Computed values

SnGe3Si2N8 in Pm ([100] axis strained uniaxially by +2.4%) was studied in MACE-MPA-0 (machine-learned potential), where its E_strain equals 3.189 meV per atom and its axial stress under uniaxial loading (tensile positive) equals 3.442 GPa.

Zr2LaKO6 in P4/mmm was studied in r2SCAN (remark: doubtful), where its formation energy per atom equals -3.48 eV per atom.

An ultrathin sheet of InS was studied in HSE06@PBE, where its electron affinity equals 3.51 eV.

Bi2Sn3 in P-3m1 (at the lattice parameters of Pb3Bi2) was studied in PBEsol (remark: doubtful), where its mean density of states in a window of roughly ±0.2 eV centred on E_F equals 0.426 states/eV per atom.

rutile TaO2 in P42/mnm was studied in r2SCAN (remark: doubtful), where its volume per atom equals 11.7 Å3/atom. When TaO2 (I41/a) is measured, the volume is 11.31 Å³/atom (diffraction).

Within PET-OMAD-S (machine-learned potential), GaIn3Te3Se in Immm ([100] axis strained uniaxially by +0.8%) is found to have an E_strain of 0.327 meV per atom and an axial stress under uniaxial loading (tensile positive) of 0.476 GPa.

Within PET-MAD-S 1.6 (machine-learned potential), Ca4Cl5F3 in P-43m is found to have a formation energy per atom of -3.11 eV per atom.

A sheet of HfPbPBr was studied in LDA, where its mean density of states in a window of roughly ±0.2 eV centred on E_F equals 0.399 states/eV per atom.

y-Y2Si2O7 was studied in AM05 (remark: doubtful: it includes the strain energy of another functional's geometry), where its formation energy per atom equals -3.20 eV per atom.

Within PBE, Cd2SSe in Cm is found to have an E − E(Pm ordering) of 3.048 meV per atom.

PdFe6Mn in P4/mmm was studied in PBEsol, where its crystallographic density D_x equals 8.848 g cm⁻³, its mean nearest-neighbour distance equals 2.452 angstrom, its unit-cell parameter a equals 4.031 angstrom, its lattice parameter c equals 5.735 angstrom and its mean bond length between the Pd site and its 8 nearest neighbours equals 2.517 angstrom.

1T-PtS2 in P-3m1 was studied in GFN1-xTB (tight binding) (remark: without LO-TO splitting), where its top zone-centre optical mode equals 256 cm⁻¹. As measured, PtS2 (P-3m1) has a highest zone-centre phonon of 343 cm⁻¹ (film, Raman).